Calculated properties

Q: What does optB88-vdW give for TaSTe (R3m)?
A: The density of states within about 0.2 eV of the Fermi level is 1.005 states/eV per atom and the mean Fermi velocity is 2.001 10⁵ m/s.

Q: What does DFT-LDA give for B2 TiRh (Pm-3m) (remark: doubtful: the cell is unstable against strain in DFT)?
A: The elastic constant C11 is 178.8 GPa, the elastic constant C12 is 247.7 GPa and the elastic constant C44 is 69.82 GPa.

Q: What does GGA-PBE give for antifluorite K2Te?
A: The lowest optical phonon at the zone centre (negative if imaginary) is 101.4 cm⁻¹ and the mean electronic relative permittivity is 3.483.

Q: What does MEAM (force field) give for Mn2CoNi (Pmmm) (at 12 GPa)?
A: The volume is 10.9 Å³/atom.

Task: estimate the B3LYP result for wurtzite GaAs (P63mc).
Answer: calculated band gap 1.66 eV
As measured, GaAs (cubic, F-43m) has a band gap of 1.35 eV.

Task: estimate the GGA-PBE result for Hf2Zr6Co3Ni (C222).
Answer: lattice constant a 5.428 Å, lattice constant b 8.968 Å and lattice constant c 8.996 Å

Q: What does GGA-PBEsol give for InGa3N2As2 (Pm) (+0.75% biaxial strain in the (001) plane)?
A: The longest distance from Ga to its first shell of neighbours is 2.063 Å and the strain normal to the (001) plane is -0.626 %.

Q: What does GGA-PBE give for Hg2STe (P-4m2) (biaxial ε∥ = +0.5%, (001) plane)?
A: The calculated band gap is 0.00 eV.

Q: What does r2SCAN meta-GGA give for L12 Pt3Ga?
A: The volume is 14.9 Å³/atom.
Experiment gives Pt3Ga (P4/mbm) a volume of 14.76 Å³/atom (diffraction).

Task: estimate the GGA-PBE result for HfTaCSn (Pmm2) (in the unit cell of GeTaCSn).
Answer: mean distance to the nearest neighbour 2.231 Å and mean distance from the Hf site to its 4 nearest neighbours 2.835 Å

Task: estimate the PET-OMat-S (machine-learned potential) result for MnFePd3Co3 (Amm2).
Answer: bulk modulus 139 GPa

Q: What does PBE+D3(BJ) give for 1T-TiTe2 (P-3m1) (in the unit cell of ZrTe2)?
A: The density of states within about 0.2 eV of the Fermi level is 0.480 states/eV per atom, the mean Fermi velocity is 3.662 10⁵ m/s, the Drude plasma energy (mean over directions) is 2.699 eV, the Drude plasma energy (in the basal plane) is 2.928 eV, the Drude plasma energy (along c) is 2.171 eV and the resistivity times mean free path, ρλ (mean over directions) is 29.22 10⁻¹⁶ Ω m².

Task: estimate the DFT-LDA result for WMoS2Se2 (Pm) (biaxial ε∥ = -3%, (001) plane) (remark: doubtful).
Answer: mean electron effective mass 0.45 m_e

Q: What does MACE-MPA-0 (machine-learned potential) give for Co3Ni2Si10 (C2/m)?
A: The volume is 13.1 Å³/atom.

Q: What does SevenNet-0 (machine-learned potential) give for Pb2PdHgO4 (P4/mmm) (remark: without LO-TO splitting)?
A: The highest zone-center phonon frequency is 561 cm-1.

Task: estimate the PET-OMAD-S (machine-learned potential) result for A15 V3Ge (ε_[111] = +2%, uniaxial).
Answer: volume 13.1 Å³/atom
In experiments on unstrained V3Ge (Pm-3n), the volume is 13.48 Å³/atom (diffraction).

Task: estimate the r2SCAN+D3(BJ) result for AlB2N2P (Cm) (biaxial ε∥ = +1%, (001) plane).
Answer: lattice constant a 13.09 Å, lattice constant b 2.978 Å, lattice constant c 8.712 Å, density 2.609 g/cm³, mean distance to the nearest neighbour 1.621 Å and shortest distance from P to its first shell of neighbours 1.813 Å

Q: What does GGA-PBE give for Li2TaNbO6 (R3) (biaxial ε∥ = +3%, (0001) plane)?
A: The volume is 11.3 Å³/atom.

Q: What does GGA-PBE give for Na2BaMgP2O8 (P-3) (-2.25% biaxial strain in the (0001) plane)?
A: The calculated band gap is 5.22 eV.

Task: estimate the r2SCAN meta-GGA result for Ba3Ru2CoO9 (P-3m1).
Answer: net magnetic moment 0.27 μB/atom

Q: What does PET-OMat-S (machine-learned potential) give for nickeline (NiAs) (P63/mmc) (at a pressure of 5 GPa) (remark: without LO-TO splitting)?
A: The highest zone-center phonon frequency is 295 cm-1.

Task: estimate the GGA-PBE result for CrFeBSb (Pmn21).
Answer: spin polarisation near the Fermi level 3.12 % and largest spin moment on one atom 2.143 μB

Q: What does PET-MAD-S 1.6 (machine-learned potential) give for β-Si3N4 (P63/m) (at 16 GPa)?
A: The lowest optical phonon at the zone centre (negative if imaginary) is 168.5 cm⁻¹.

Q: What does GFN1-xTB (tight binding) give for SnGe7Si2 (R3m)?
A: The density of states within about 0.2 eV of the Fermi level is 0.068 states/eV per atom, the shear modulus (Hill average) is 30.12 GPa, the Young's modulus (Hill average) is 78.76 GPa, the elastic constant C11 is 109.0 GPa, the elastic constant C12 is 48.53 GPa and the elastic constant C13 is 43.37 GPa.

Task: estimate the DFT-LDA result for InGaAlN3 (Cc) (remark: doubtful: it includes the strain energy of another functional's geometry).
Answer: formation energy -0.85 eV/atom

Q: What does GGA-PBEsol give for Zn3SSeTe (P3m1)?
A: The bulk modulus is 62 GPa.

Q: What does GGA-PBE give for Sc4TiMn24 (I-43m)?
A: The calculated gap between filled and empty bands at the mesh's k-points, which can be wider than the band gap (0 if under 0.1 eV) is 0.00 eV.

Q: What does r2SCAN meta-GGA give for a freestanding sheet of WSeTe?
A: The mean distance to the nearest neighbour is 2.607 Å, the height between the outermost atoms is 3.461 Å, the lattice constant a is 3.436 Å and the mean distance from the W site to its 6 nearest neighbours is 2.634 Å.

Q: What does GGA-PBEsol give for Cs2MoNaF6 (Fm-3m) (biaxial ε∥ = +2.4%, (111) plane)?
A: The net magnetic moment is 0.30 μB/atom.

Task: estimate the r2SCAN+D3(BJ)-ATM result for KNbO3 (P4mm) (-0.75% uniaxial strain along [110]).
Answer: energy relative to the unstrained cell 0.600 meV/atom and uniaxial stress, positive in tension -1.991 GPa

Q: What does SevenNet-l3i5 (machine-learned potential) give for PbSrCrBiSe6 (F-43m)?
A: The formation energy is -0.42 eV/atom.

Task: estimate the WC result for SnSi2O6 (C2) (biaxial ε∥ = +1.5%, (001) plane).
Answer: calculated band gap 3.34 eV